Q: What does PBE give for the (100) face of HfZr2N3 (hafnium zirconium nitride) (#11) (5.6 Å film)?
A: The computed band gap is 0.00 eV.

Task: estimate the PBE result for ordered Cs0.5Rb0.5Br (#123).
Answer: computed band gap 4.08 eV

As measured, TeO2 (Pbca) has a band gap of 3.7 eV (nanostructure, 2 layers).
Task: estimate the r2SCAN result for a sheet of beta-TeO2 (Pbca) (1 layer).
Answer: computed band gap 2.92 eV

Experiment gives bulk La2O3 (P-3m1) a band gap of 5.5 eV (optical edge).
Task: estimate the PBEsol result for the (0001) hexagonal La2O3 surface (12.1 Å film).
Answer: computed band gap 4.01 eV

Q: What does r²SCAN+rVV10 give for a 2D sheet of rhombohedral MoS2 (5 layers)?
A: The computed band gap is 0.88 eV.

Q: What does PBEsol give for the (11-20) surface of GaBSb2 (R3m) (4.0 Å film)?
A: The computed band gap is 0.87 eV.

Task: estimate the PBE result for the (11-20) Al2CS surface (#160) (6.9 Å film).
Answer: computed band gap 1.13 eV

Q: What does rSCAN give for Cs2AgBiI4Br2 (#139)?
A: The computed band gap is 1.07 eV.

In experiments on Pb0.5Sr0.5TiO3 (alloy), the optical gap is 3.55 eV (film).
Q: What does PBE0 give for SrPbTi2O6 (I-42m)?
A: The computed band gap is 3.81 eV.

Task: estimate the PBEsol result for ordered Cd0.5Hg0.5Te (#115).
Answer: computed band gap 0.00 eV

Task: estimate the GW (G₀W₀@PBE) result for ordered Ga0.5Al0.5N (#156).
Answer: computed band gap 4.32 eV

Task: estimate the HSEsol result for In2GaSb2As (#44) (remark: doubtful: the step to a band edge, which was taken from another method's bands, may not hold here).
Answer: computed band gap 0.00 eV

Task: estimate the SCAN result for the (10-10) face of InAlS3 (indium aluminum sulfide) (#148) (7.3 Å film).
Answer: computed band gap 1.81 eV

When bulk GaAs (phase not stated) is measured, the band gap is 1.42 eV (298 K, direct, high purity).
Q: What does PBE0@PBE give for the (11-20) wurtzite GaAs surface (#186) (8.1 Å film)?
A: The computed band gap is 2.75 eV.

Measurements on bulk Sn (Fd-3m) find a band gap of 0 eV (at an unstated temperature).
Task: estimate the PBE result for the (001) face of gray tin (Sn) (13.1 Å film, hydrogen-capped).
Answer: computed band gap 0.20 eV

Task: estimate the r2SCAN result for SnC3Si20 (#156).
Answer: computed band gap 0.00 eV

Q: What does PBE0+D3(BJ) give for a 2D sheet of Sc2F3Br3 (#146) (3 layers)?
A: The computed band gap is 3.45 eV.

Q: What does PBE0@PBE give for ordered Hf0.75Zr0.25O2 (#1)?
A: The computed band gap is 6.52 eV.

Q: What does r2SCAN give for LaYH6O6 (#174)?
A: The computed band gap is 4.49 eV.

Q: What does PBEsol give for a sheet of ScSbSTe2?
A: The computed band gap is 0.69 eV.

In the lab, HfNiSn (F-43m) shows a band gap of 0.49 eV (roughly, above 200 K, from the activation of conduction, on a single crystal).
Task: estimate the PBE result for the (110) half-Heusler HfNiSn surface (#216) (8.6 Å film).
Answer: computed band gap 0.00 eV

Q: What does PBE0 give for Cs8N2BrCl (F-43m)?
A: The computed band gap is 0.51 eV.

Task: estimate the LDA result for CoIrSi2 (cobalt iridium silicide) (#31).
Answer: computed band gap 0.00 eV

Task: estimate the AM05 result for the (010) face of Sc2In2AlN5 (scandium indium aluminum nitride) (#44) (4.6 Å film).
Answer: computed band gap 0.98 eV